chalcopyrite MgSiAs2 [I-42d], +2.25% shear strain between [100] and [001] / GW (G0W0@r2SCAN) / calculated bandgap energy 1.86 eV; vs measured: unstrained MgSiAs2 (I-42d): band gap = 1.83 eV
Al4Ag5 [P-1], uniaxial [001] strain of -0.75% / r2SCAN / volume 16.4 A^3/atom
NiCo4WSi9 [R3m], uniaxial [1-100] strain of -2.4% / PBEsol / volume 12.8 A^3/atom
La4ZnNi3O10 [P-1] / PET-OMat-S (machine-learned potential) (remark: without LO-TO splitting) / highest phonon wavenumber at q = 0 (without LO–TO splitting) 628 cm⁻¹
AlIn2Cd3 [Cmmm], ε_biax = -1.2% in the (001) plane / PET-MAD-S 1.6 (machine-learned potential) / strain energy 0.857 meV atom⁻¹ / mean in-plane stress (negative in compression) -0.502 GPa
NbHf3N4 [C2/c] / PET-OMat-S (machine-learned potential) / modulus of rigidity (Hill average) 92.00 GPa / VRH Young's modulus 246.7 GPa / highest Γ-point phonon frequency of the simulation cell 533.3 cm⁻¹ / relative energy vs. Pmmm ordering -14.93 meV atom⁻¹ / isotropic Poisson ratio (VRH) 0.341 / polycrystalline longitudinal sound velocity 5.556 km/s
cerium fluorosulfide [P4/nmm], +1.5% biaxial strain in (001), no Poisson relaxation / HSE06 / maximum spin magnetic moment on a single atom 0.976 Bohr magnetons
Al3Co2Nb3 [P-62m] / HSE06 / formation energy per atom -0.29 eV per atom
C16H8N2 [P-1], external pressure of 0.5 GPa / r2SCANh / calculated lowest direct band-gap energy E_dir 2.166 eV
CTe2 [P42/mnm], at 1 GPa / HSE06+D3 / volume 33.9 A^3/atom
AlAuSTe [I212121] / LDA (remark: doubtful: it includes the strain energy of another functional's geometry) / formation energy per atom -0.43 eV per atom
MnZnO3 [Cmcm] / PBEsol / mass per unit volume 4.131 g/cc / avg. NN distance rNN 1.798 Å / unit-cell edge length a 5.280 Å / unit-cell edge length b 9.760 Å / c-axis lattice parameter 5.252 Å / avg. NN distance at the Zn site (5 neighbors) 2.042 Å
BaP2O4H4 [Ccce], uniaxial [001] strain of -1% / r2SCAN+D4 / calculated bandgap energy 5.57 eV
SnInO3 [P-31m], ε_biax = -2.4% in the (0001) plane / r2SCAN / absorption edge at α = 10 μm⁻¹ 3.239 eV / reflectance (589 nm) 15.01 % / refractive index at 589 nm 2.263 / k (589 nm) 0.066 / refractive index at 193 nm 1.544 / k (193 nm) 0.686
Fe2Pd3Pt2Ni [Amm2], -1.5% uniaxial strain along [010] / r2SCAN / volume 13.9 A^3/atom
In4Ga2AlAs7 [C2], +0.8% biaxial strain in the (001) plane / r2SCAN / strain energy 1.150 meV atom⁻¹ / mean in-plane stress (negative in compression) 0.906 GPa